DFT results

At the r2SCAN+rVV10 level, Pb3Hf9C7 [P3m1, No. 156] (no spin) shows a density of 12.65 g/cm³, a cohesive energy of 7.39 eV/atom and a states at Fermi level of 0.26 per eV per atom.

According to DFT (r2SCAN), RaUN2 [R-3m] has a density of 10.93 g/cm³, an energy above competing phases of 100 meV/atom, a cohesive energy of 5.30 eV/atom and a states at Fermi level of 0.39 per eV per atom.

At the DFT (r2SCAN) level, Cu2ZnSiO4 [C2/c] shows a density of 5.79 g/cm³, an energy above competing phases of 101 meV/atom and a cohesive energy of 4.81 eV/atom.

According to DFT (PBE), PaTh3 [Pm-3m, No. 221] has a density of 12.80 g/cm³, an energy above competing phases of 69 meV/atom, a cohesive energy of 6.38 eV/atom and a states at Fermi level of 1.64 per eV per atom.

At the DFT (r2SCAN) level, brannerite-type V2MgO6 [C2/m, No. 12] shows a density of 3.65 g/cm³ and a cohesive energy of 5.78 eV/atom.

At the DFT (r2SCAN) level, Fe3Pd2CuSb3 [Cm] shows a density of 7.99 g/cm³, an energy above competing phases of 236 meV/atom, a cohesive energy of 3.72 eV/atom and a states at Fermi level of 0.36 per eV per atom.

At the DFT (r2SCAN) level, Ti2Al3LiO9 [P-3, No. 147] shows a density of 3.90 g/cm³, an energy above competing phases of 55 meV/atom and a cohesive energy of 6.34 eV/atom.

According to DFT (r2SCAN), Sn2GaNb5 [I4/mcm, No. 140] has a density of 8.73 g/cm³, an energy above competing phases of -20 meV/atom, a cohesive energy of 5.50 eV/atom and a states at Fermi level of 0.55 per eV per atom.

According to DFT (r2SCAN), NaLiMoO4 [R-3] has a density of 2.90 g/cm³, an energy above competing phases of 26 meV/atom and a cohesive energy of 5.06 eV/atom.

According to DFT (r2SCAN), pyrochlore La2Hf2O7 [Fd-3m] has a density of 7.93 g/cm³, an energy above competing phases of -70 meV/atom and a cohesive energy of 7.53 eV/atom. Measurements on it find a density of 7.84 g/cm³ (pyrochlore).

According to DFT (r2SCAN), ThCr2Si2-type Ru2BaAs2 (no spin) has a density of 7.57 g/cm³, a cohesive energy of 4.89 eV/atom and a states at Fermi level of 0.34 per eV per atom.

At the DFT (r2SCAN) level, PdP2 [C2/c, No. 15] shows a density of 5.52 g/cm³, an energy above competing phases of -166 meV/atom and a cohesive energy of 4.12 eV/atom. In experiments on it, the density is 5.631 g/cm³ (NiP2 type, calculated from the unit cell).

According to DFT (PBE), Ir2BaGe2 [I4/mmm, No. 139] has a density of 10.28 g/cm³, an energy above competing phases of -82 meV/atom, a cohesive energy of 5.41 eV/atom and a states at Fermi level of 0.23 per eV per atom.

According to DFT (r2SCAN), CaTe [P63/mmc, No. 194] has a density of 4.24 g/cm³, an energy above competing phases of 40 meV/atom and a cohesive energy of 4.06 eV/atom. Experiment gives CaTe (B1, Fm-3m) a density of 4.33 g/cm³. Experiment gives CaTe (Fm-3m) a cohesive energy of 662 kJ/mol, or 3.43 eV per atom (heats of formation).

According to r2SCAN+rVV10, YIrI [C2/m] has a density of 8.01 g/cm³, an energy above competing phases of 548 meV/atom, a cohesive energy of 5.12 eV/atom and a states at Fermi level of 0.51 per eV per atom.

At the DFT (r2SCAN) level, MoCsO2F3 [Imma, No. 74] shows a density of 4.11 g/cm³ and a cohesive energy of 4.80 eV/atom. Experimentally, MoCsO2F3 (phase not stated) has a density of 4.21 g/cm³ (X-ray density, powder X-ray diffraction).

At the DFT (r2SCAN) level, EuCd2P2 [P-3m1] shows a density of 6.29 g/cm³, an energy above competing phases of -82 meV/atom, a cohesive energy of 2.98 eV/atom and a states at Fermi level of 0.02 per eV per atom.

According to DFT (r2SCAN), NdNiSn [Pnma] has a density of 8.21 g/cm³, an energy above competing phases of -11 meV/atom and a states at Fermi level of 0.78 per eV per atom.

At the DFT (PBE) level, L12 PbPt3 shows a density of 18.68 g/cm³, an energy above competing phases of 40 meV/atom, a cohesive energy of 4.96 eV/atom and a states at Fermi level of 0.32 per eV per atom.

At the r2SCAN+rVV10 level, Bi2OS2 [P4/nmm, No. 129] shows a density of 7.61 g/cm³, an energy above competing phases of -6 meV/atom and a cohesive energy of 3.58 eV/atom.

At the DFT (r2SCAN) level, Pt3P2 [R-3m, No. 166] shows a density of 12.29 g/cm³, a cohesive energy of 5.01 eV/atom and a states at Fermi level of 0.604 per eV per atom.

At the r2SCAN+rVV10 level, RhTe [P63/mmc, No. 194] shows a density of 9.69 g/cm³, an energy above competing phases of 50 meV/atom, a cohesive energy of 4.52 eV/atom and a states at Fermi level of 0.57 per eV per atom.

At the DFT (r2SCAN) level, AlRbSi [P4/nmm, No. 129] shows a density of 2.87 g/cm³, an energy above competing phases of -30 meV/atom, a cohesive energy of 3.12 eV/atom and a states at Fermi level of 0.16 per eV per atom.

According to DFT (r2SCAN), TlPdGd [P-62m, No. 189] has a density of 11.45 g/cm³, an energy above competing phases of -38 meV/atom, a cohesive energy of 4.09 eV/atom and a states at Fermi level of 0.55 per eV per atom.

At the r2SCAN+rVV10 level, Pb2TeS [R-3m] shows a density of 7.95 g/cm³, an energy above competing phases of 23 meV/atom and a cohesive energy of 3.50 eV/atom.

According to DFT (r2SCAN), La2ON [R-3m, No. 166] has a density of 7.19 g/cm³, a cohesive energy of 6.25 eV/atom and a states at Fermi level of 0.30 per eV per atom.

At the DFT (r2SCAN) level, Sc2O3 [P-3m1] shows a density of 4.17 g/cm³, an energy above competing phases of 127 meV/atom and a cohesive energy of 7.05 eV/atom. In experiments on Sc2O3 (Ia-3), the cohesive energy is 7.03 eV per atom (with the zero-point motion left in, extrapolated to 0 K, from enthalpies of formation and atomisation). In experiments on Sc2O3 (body-centred cubic, Ia-3), the density is 3.864 g/cm³.

At the DFT (r2SCAN) level, Pd5SnP [P4/mmm] shows a density of 10.37 g/cm³, an energy above competing phases of -34 meV/atom, a cohesive energy of 4.43 eV/atom and a states at Fermi level of 0.44 per eV per atom.

According to DFT (r2SCAN), SrIr3B2 [P6/mmm] has a density of 13.86 g/cm³, an energy above competing phases of 34 meV/atom, a cohesive energy of 6.48 eV/atom and a states at Fermi level of 0.18 per eV per atom.

At the r2SCAN+rVV10 level, Cs4S5 [Cm, No. 8] shows a density of 3.59 g/cm³, an energy above competing phases of 42 meV/atom and a cohesive energy of 3.10 eV/atom.

According to r2SCAN+rVV10, SnSiS3 [Pna21] has a density of 3.27 g/cm³ and a cohesive energy of 4.12 eV/atom.

At the r2SCAN+rVV10 level, SnLi2Te3 [C2/m, No. 12] shows a density of 5.36 g/cm³, an energy above competing phases of 66 meV/atom and a cohesive energy of 2.99 eV/atom.